Computed values

monoclinic Al1 Ga1 In2 O6 in Cm, monoclinic, -1% biaxial strain in the (001) plane by r2SCAN meta-GGA -> lattice constant a 12.02 Å, lattice constant b 3.092 Å, lattice constant c 6.449 Å, density 6.085 g/cm³, mean distance to the nearest neighbour 1.930 Å, shortest distance from In to its first shell of neighbours 1.982 Å
VHfCN in R3m, -1% uniaxial strain along [1-100] by GGA-PBEsol -> lattice constant a 3.055 Å, lattice constant c 14.97 Å, density 10.45 g/cm³, mean distance to the nearest neighbour 2.124 Å, shortest distance from N to its first shell of neighbours 2.131 Å, longest distance from N to its first shell of neighbours 2.216 Å
PtNi3Ge2Si2 in Pm by GGA-PBE -> lattice constant a 5.391 Å, lattice constant b 3.493 Å, lattice constant c 5.863 Å, density 8.612 g/cm³, mean distance to the nearest neighbour 2.354 Å, β of the conventional cell 90.38 °
Cs3PBr6 in Fm-3m by GGA-PBE -> lattice constant a 11.99 Å, density 3.504 g/cm³, mean distance to the nearest neighbour 3.007 Å
rhombohedral Al1 Ga6 P7 in R3m, rhombohedral by GGA-PBE -> lattice constant a 3.893 Å, lattice constant c 66.72 Å, density 3.767 g/cm³, mean distance to the nearest neighbour 2.383 Å, shortest distance from Al to its first shell of neighbours 2.381 Å, longest distance from Al to its first shell of neighbours 2.381 Å
rhombohedral Al1 As1 B1 N1 in R3m, rhombohedral, at 2 GPa by r2SCAN meta-GGA -> lattice constant a 2.976 Å, lattice constant c 39.30 Å, density 4.190 g/cm³, mean distance to the nearest neighbour 1.879 Å
monoclinic Ga5 In1 N6 in Cm, monoclinic, -1% biaxial strain in the (001) plane by GGA-PBE -> lattice constant a 12.00 Å, lattice constant b 3.240 Å, lattice constant c 7.851 Å, density 6.167 g/cm³, mean distance to the nearest neighbour 1.972 Å, shortest distance from N to its first shell of neighbours 1.933 Å
hexagonal GaP by GGA-PBEsol -> lattice constant a 3.831 Å, lattice constant c 6.316 Å, density 4.167 g/cm³, mean distance to the nearest neighbour 2.351 Å, shortest distance from Ga to another atom 2.351 Å; vs experiment: GaP (P63mc): a = 3.839, c = 6.34 Å (nanostructure, powder X-ray diffraction); GaP (cubic -43m, F-43m): density 4130 kg/m³, or 4.13 g/cm³
tetragonal Nb1 O5 Ta1 in I4mm, tetragonal, at 2 GPa by GGA-PBE -> lattice constant a 5.267 Å, lattice constant c 9.545 Å, density 4.437 g/cm³, mean distance to the nearest neighbour 1.907 Å, shortest distance from O to its first shell of neighbours 1.884 Å, longest distance from O to its first shell of neighbours 1.934 Å
orthorhombic Ag1 Au1 Li2 O4 Pd2 in Pmm2, orthorhombic, +1% biaxial strain in the (100) plane by GGA-PBE -> lattice constant a 2.988 Å, lattice constant b 4.487 Å, lattice constant c 19.44 Å, density 7.588 g/cm³, mean distance to the nearest neighbour 2.072 Å, shortest distance from Ag to its first shell of neighbours 2.265 Å
tetragonal S1 Si1 Zr1 in P4/nmm, tetragonal, +1.6% biaxial strain in the (110) plane by GGA-PBEsol -> lattice constant a 3.533 Å, lattice constant c 8.170 Å, density 4.931 g/cm³, mean distance to the nearest neighbour 2.576 Å, shortest distance from S to its first shell of neighbours 2.628 Å, longest distance from S to its first shell of neighbours 2.883 Å; vs experiment: unstrained S1 Si1 Zr1 (tetragonal, P4/nmm): a = 3.544 Å, density 4.96 g/cm³ (calculated from X-ray cell)
rhombohedral Cl2 Li5 N1 in R-3m, rhombohedral, +1.5% uniaxial strain along [1-100] by r2SCAN meta-GGA -> lattice constant a 3.660 Å, lattice constant c 28.50 Å, density 1.819 g/cm³, mean distance to the nearest neighbour 2.186 Å, shortest distance from Cl to its first shell of neighbours 2.509 Å, longest distance from Cl to its first shell of neighbours 2.591 Å
monoclinic Au5 Cu3 Sn8 in C2/m, monoclinic, -1.5% biaxial strain in the (001) plane by r2SCAN meta-GGA -> lattice constant a 12.81 Å, lattice constant b 4.229 Å, lattice constant c 13.18 Å, density 10.50 g/cm³, mean distance to the nearest neighbour 2.681 Å, shortest distance from Cu to its first shell of neighbours 2.592 Å
orthorhombic Co3 Ni1 Si8 in Pmmm, orthorhombic, +3% biaxial strain in the (001) plane by GGA-PBEsol -> lattice constant a 3.874 Å, lattice constant b 5.483 Å, lattice constant c 7.336 Å, density 4.903 g/cm³, mean distance to the nearest neighbour 2.307 Å, shortest distance from Ni to its first shell of neighbours 2.347 Å
TiMoTe4 in P-6m2, -1.5% biaxial strain in the (0001) plane by rev-vdW-DF2 -> lattice constant a 3.582 Å, lattice constant c 14.01 Å, density 6.981 g/cm³, mean distance to the nearest neighbour 2.753 Å, shortest distance from Mo to its first shell of neighbours 2.744 Å, longest distance from Mo to its first shell of neighbours 2.744 Å
monoclinic Ge1 In2 O7 Si1 in Cm, monoclinic, -1% uniaxial strain along [010] by GGA-PBEsol -> lattice constant a 6.622 Å, lattice constant b 8.683 Å, lattice constant c 4.864 Å, density 5.368 g/cm³, mean distance to the nearest neighbour 1.762 Å, shortest distance from Si to its first shell of neighbours 1.614 Å
Ba2H3NO6 in P-62m, +2.4% biaxial strain in the (0001) plane by GGA-PBEsol -> lattice constant a 7.057 Å, lattice constant c 3.704 Å, density 4.030 g/cm³, mean distance to the nearest neighbour 1.374 Å, shortest distance from Ba to its first shell of neighbours 2.775 Å, longest distance from Ba to its first shell of neighbours 3.056 Å; vs experiment: unstrained Ba2H3NO6 (P-62m): a = 6.907, c = 3.803 Å (single crystal, single-crystal X-ray diffraction)
HfTi2VO8 in Pmmm by GGA-PBEsol -> lattice constant a 3.012 Å, lattice constant b 6.530 Å, lattice constant c 6.544 Å, density 5.847 g/cm³, mean distance to the nearest neighbour 1.954 Å, shortest distance from O to its first shell of neighbours 1.922 Å
tetragonal In1 Li1 O2 in P4/mmm, tetragonal, at 10 GPa by rev-vdW-DF2 -> lattice constant a 3.705 Å, lattice constant c 2.849 Å, density 6.529 g/cm³, mean distance to the nearest neighbour 1.974 Å, shortest distance from Li to its first shell of neighbours 1.852 Å, longest distance from Li to its first shell of neighbours 1.852 Å
orthorhombic O2 Pb1 S1 Ti1 in Pmm2, orthorhombic by GGA-PBEsol -> lattice constant a 3.737 Å, lattice constant b 4.866 Å, lattice constant c 4.376 Å, density 6.658 g/cm³, mean distance to the nearest neighbour 2.114 Å
tetragonal B1 N2 Sc1 in P4/mmm, tetragonal, at 6 GPa by GGA-PBE -> lattice constant a 2.957 Å, lattice constant c 4.183 Å, density 3.803 g/cm³, mean distance to the nearest neighbour 2.091 Å, mean distance from the B site to its 6 nearest neighbours 2.091 Å
monoclinic Ag1 Hg1 Pd2 in C2/m, monoclinic, +1% biaxial strain in the (010) plane by GGA-PBE -> lattice constant a 9.443 Å, lattice constant b 2.953 Å, lattice constant c 5.092 Å, density 12.43 g/cm³, mean distance to the nearest neighbour 2.865 Å, shortest distance from Ag to its first shell of neighbours 2.869 Å
orthorhombic Mo2 P4 Ta1 W1 in Amm2, orthorhombic, +2% biaxial strain in the (001) plane by r2SCAN meta-GGA -> lattice constant a 3.318 Å, lattice constant b 6.566 Å, lattice constant c 11.12 Å, density 9.331 g/cm³, mean distance to the nearest neighbour 2.482 Å, shortest distance from P to its first shell of neighbours 2.468 Å
tetragonal Hf1 O6 Sr2 Zr1 in P4/mmm, tetragonal by GGA-PBE -> lattice constant a 5.879 Å, lattice constant c 4.156 Å, density 6.254 g/cm³, mean distance to the nearest neighbour 2.245 Å
monoclinic Al2 Co1 Ni1 in P2/m, monoclinic, +1.5% biaxial strain in the (010) plane by GGA-PBEsol -> lattice constant a 4.229 Å, lattice constant b 2.662 Å, lattice constant c 4.728 Å, density 5.769 g/cm³, mean distance to the nearest neighbour 2.499 Å, shortest distance from Al to its first shell of neighbours 2.499 Å
rhombohedral ordered ZnS0.5Se0.5 in R3m, rhombohedral, +2.25% uniaxial strain along [1-100] by GGA-PBE -> lattice constant a 4.006 Å, lattice constant c 19.27 Å, density 4.566 g/cm³, mean distance to the nearest neighbour 2.390 Å, shortest distance from Zn to its first shell of neighbours 2.355 Å, longest distance from Zn to its first shell of neighbours 2.480 Å
monoclinic Nb1 O4 W1 in P2_1/c, monoclinic, at 4 GPa by GGA-PBE -> lattice constant a 4.999 Å, lattice constant b 5.043 Å, lattice constant c 5.032 Å, density 8.921 g/cm³, mean distance to the nearest neighbour 2.027 Å
tetragonal Li1 P2 Sn1 Tl1 in P-4m2, tetragonal by GGA-PBE -> lattice constant a 4.260 Å, lattice constant c 7.569 Å, density 4.739 g/cm³, mean distance to the nearest neighbour 2.705 Å
AlBN2 in Pmmn, at 4 GPa by rev-vdW-DF2 -> lattice constant a 2.759 Å, lattice constant b 5.082 Å, lattice constant c 5.059 Å, density 3.081 g/cm³, mean distance to the nearest neighbour 1.558 Å, shortest distance from B to its first shell of neighbours 1.461 Å
monoclinic Ge1 Pd1 Pt3 Si3 in Pm, monoclinic, at 16 GPa by GGA-PBEsol -> lattice constant a 5.471 Å, lattice constant b 3.509 Å, lattice constant c 5.867 Å, density 12.51 g/cm³, mean distance to the nearest neighbour 2.402 Å, mean distance from the Pd site to its 6 nearest neighbours 2.468 Å
rhombohedral Al2 Ca1 O6 Zr1 in R32, rhombohedral by GGA-PBEsol -> lattice constant a 5.208 Å, lattice constant c 12.52 Å, density 4.763 g/cm³, mean distance to the nearest neighbour 1.932 Å
monoclinic As4 Pd3 Pt1 Sr2 in Cm, monoclinic, +1.2% biaxial strain in the (001) plane by GGA-PBE -> lattice constant a 11.31 Å, lattice constant b 4.530 Å, lattice constant c 8.969 Å, density 7.828 g/cm³, mean distance to the nearest neighbour 2.692 Å, shortest distance from Pt to its first shell of neighbours 2.518 Å